We ran r2SCAN+rVV10 on rock-salt cesium hydride in Fm-3m and found that its average volume per atom is 31.1 Å3/atom. When it is measured, the volume is 32.40 Å³/atom (diffraction). We ran r2SCAN on SrIr2Al2 in P4/nmm and found that its average volume per atom is 19.0 Å3/atom.